{"formula": "Mn₂O₃", "sg": "No. 204", "xc": "HSE06 hybrid DFT", "Heyd–Scuseria–Ernzerhof (HSE06) energy gap Eg [eV]": 0.00, "measured": "Mn2O3 (ζ, perovskite, P-1): band gap 0.45 eV (direct)"}
{"formula": "LiMo₄O₈", "sg": "No. 3", "xc": "r²SCAN+U", "average volume per atom [Å3/atom]": 11.0}
{"formula": "KAsO2", "sg": "Pbcm", "xc": "r²SCAN+rVV10", "calculated bandgap energy [eV]": 4.12}
{"formula": "Ba2FeZrO6", "sg": "R-3m", "xc": "r²SCAN+U", "density [g/cc]": 6.34, "ΔE vs. competing phases [meV per atom]": 43}
{"formula": "Ba3Mn4Rh2As6", "sg": "I4/mmm", "xc": "r2SCAN meta-GGA", "max. atomic moment [Bohr magnetons]": 3.92, "saturation magnetic polarisation Js [T]": 0.00, "magnitude of the spin polarization at the Fermi level [%]": 0.0, "energy change from FM to the most stable non-FM ordering [meV per magnetic atom]": -427}
{"formula": "Li₃Ba₂TaN₄", "sg": "No. 15", "xc": "r2SCAN meta-GGA", "average volume per atom [Å3/atom]": 15.4}
{"formula": "La₂PdPtBi₂", "sg": "No. 122", "xc": "r²SCANh", "net spin moment [μB/atom]": 0.00}
{"formula": "Tl₃TaO₄", "sg": "No. 31", "xc": "HSE06 hybrid DFT", "average volume per atom [Å3/atom]": 24.9}
{"formula": "NaMn₂O₄", "sg": "No. 10", "xc": "r²SCAN+U", "remark": "the magnetic order is undecided", "max. atomic moment [Bohr magnetons]": 3.37, "saturation magnetic polarisation Js [T]": 0.95, "energy change from FM to the most stable non-FM ordering [meV per magnetic atom]": 0.0}
{"formula": "Gd₂Co₃Ga", "sg": "No. 166", "xc": "r2SCAN meta-GGA", "max. atomic moment [Bohr magnetons]": 7.40, "saturation magnetic polarisation Js [T]": 1.69}
{"formula": "ThAu₂Si₂", "sg": "No. 139", "case": "non-spin-polarized", "xc": "DFT (PBE)", "G-modulus [GPa]": 47, "Young's modulus (Y) [GPa]": 125}
{"formula": "LuCd₂NbO₆", "sg": "No. 146", "xc": "r²SCANh", "calculated Eg^dir [eV]": 3.89, "density [g/cc]": 7.48}
{"formula": "Li₃NbO₄", "sg": "No. 13", "xc": "HSE06 hybrid DFT", "average volume per atom [Å3/atom]": 9.3, "measured": "Li3NbO4 (C2/m): volume 9.48 Å³/atom (300 K, diffraction)"}
{"formula": "CoSnO₃", "sg": "No. 148", "case": "compare: mixture", "xc": "RPBE", "GGA-RPBE energy gap [eV]": 0.00}
{"formula": "Fe₆SiP₂", "sg": "No. 189", "xc": "r2SCAN meta-GGA", "max. atomic moment [Bohr magnetons]": 2.58, "saturation magnetic polarisation Js [T]": 1.40, "magnitude of the spin polarization at the Fermi level [%]": 16, "energy change from FM to the most stable non-FM ordering [meV per magnetic atom]": 12}
{"formula": "rock-salt BaPo", "xc": "the RPA on the volume (on PBEsol's orbitals)", "V0 (RPA) [Å3/atom]": 44.84}
{"formula": "Li2AgAs", "sg": "P63/mmc", "xc": "r²SCAN+rVV10", "heat of formation [eV atom⁻¹]": -0.54}
{"formula": "TiTaO₄", "sg": "No. 12", "xc": "r²SCAN+rVV10", "heat of formation [eV atom⁻¹]": -3.19}
{"formula": "vacancy-ordered double perovskite Cs₂PdI₆", "xc": "r²SCAN+rVV10", "heat of formation [eV atom⁻¹]": -0.94}
{"formula": "KAgLa₂Se₄", "sg": "No. 166", "xc": "r2SCAN meta-GGA", "average volume per atom [Å3/atom]": 29.2}
{"formula": "Mn2MoO5", "sg": "I41/amd", "xc": "a learned potential, on a structure that the potential relaxed and DFT didn't", "V_MLIP (MLIP-relaxed geometry, not DFT-relaxed) [Å3/atom]": 14.04, "MLIP formation energy (MLIP-relaxed structure, no DFT relaxation) [eV atom⁻¹]": -1.993, "ΔE_MLIP vs. competing phases (MLIP-relaxed, not DFT-relaxed) [meV per atom]": 114}
{"formula": "Pt(BF₄)F", "sg": "No. 85", "xc": "r2SCAN meta-GGA", "calculated Eg^dir [eV]": 1.48}
{"formula": "LiNiVF₇", "sg": "No. 20", "xc": "r²SCAN+U", "net spin moment [μB/atom]": 0.00}
{"formula": "MnPdF₄", "sg": "No. 47", "xc": "r²SCAN+U", "net spin moment [μB/atom]": 0.00}
{"formula": "Tl2Ba3O5Br2", "sg": "I4/mmm", "xc": "HSE06 hybrid DFT", "net spin moment [μB/atom]": 0.00}
{"formula": "perovskite CsCaH₃", "sg": "No. 221", "xc": "DFT (PBE)", "average volume per atom [Å3/atom]": 19.8}
{"formula": "KLiCd3O4", "sg": "Cm", "xc": "r2SCAN meta-GGA", "heat of formation [eV atom⁻¹]": -1.39}
{"formula": "ReP₂H₈Br₆", "sg": "No. 225", "xc": "r²SCAN+rVV10", "heat of formation [eV atom⁻¹]": -0.30}
{"formula": "YTh2FeSb6", "sg": "C2", "xc": "r2SCAN meta-GGA", "density [g/cc]": 8.08, "E_coh [eV atom⁻¹]": 4.37, "DOS(EF) [per eV per atom]": 0.376}
{"formula": "VMn₆Ge₆", "sg": "No. 71", "xc": "r2SCAN meta-GGA", "max. atomic moment [Bohr magnetons]": 2.52, "saturation magnetic polarisation Js [T]": 0.70, "magnitude of the spin polarization at the Fermi level [%]": 33, "energy change from FM to the most stable non-FM ordering [meV per magnetic atom]": -29}
{"formula": "V₂N", "sg": "No. 59", "xc": "r²SCAN+D3", "average volume per atom [Å3/atom]": 10.3}
{"formula": "YPtGe", "sg": "No. 62", "xc": "DFT (PBE)", "heat of formation [eV atom⁻¹]": -1.14}